First-principles data

Q: What does HSE06@PBE give for AlN (F-43m) (-0.8% biaxial strain in the (110) plane)?
A: The theoretical smallest direct gap is 5.423 eV.
In the lab, AlN (F-43m) shows a smallest direct gap of 5.93 eV (film, spectroscopic ellipsometry).

Q: What does PBE0@PBE give for LiBiO3 (R-3c) (on the lattice of LiNbO3)?
A: The theoretical smallest direct gap is 3.031 eV.
In experiments on unstrained LiBiO3 (Pccn), the optical gap is 1.8 eV (diffuse reflectance).

Task: estimate the DFT-PBEsol result for Ba2Hf7O16 (R-3).
Answer: theoretical smallest direct gap 4.349 eV

Task: estimate the DFT-PBE result for Al4MgZnO8 (F-43m) (+2% biaxial strain in the (111) plane).
Answer: theoretical smallest direct gap 3.913 eV

Task: estimate the HSE06@PBE result for hexagonal ordered InGa0.5Al0.5S3 (P-6m2, no. 187).
Answer: theoretical smallest direct gap 1.316 eV

Q: What does DFT-PBE give for monoclinic ordered Si0.5Ge0.125Sn0.375 (Cm, no. 8) (remark: doubtful: the gap is so narrow that the bands may be crossed or inverted)?
A: The theoretical smallest direct gap is 0.075 eV.

Task: estimate the GW (G0W0 from PBE) result for tetragonal ordered HgCl0.5I0.5 (I4mm, no. 107) (+3% [110] uniaxial strain).
Answer: theoretical smallest direct gap 3.714 eV

Task: estimate the HSE06@PBE result for monoclinic ordered Hg0.25Zn0.75S (Pm, no. 6) (biaxial ε∥ = +2%, (010) plane).
Answer: theoretical smallest direct gap 1.947 eV

Task: estimate the GW (G0W0 from PBE) result for GaP.
Answer: theoretical smallest direct gap 2.331 eV
Measurements on GaP (F-43m) find a smallest direct gap of 2.88 eV (0 K).

Task: estimate the DFT (r2SCAN) result for monoclinic K2TiCl6 (P21/c, no. 14).
Answer: theoretical smallest direct gap 2.524 eV

Q: What does PW91 give for trigonal ordered MgS0.5Se0.5 (P3m1, no. 156)?
A: The theoretical smallest direct gap is 2.747 eV.

Q: What does PBE0@PBE give for orthorhombic Sn3HfF10 (Pmmm, no. 47) (pressurized to 3 GPa)?
A: The theoretical smallest direct gap is 4.138 eV.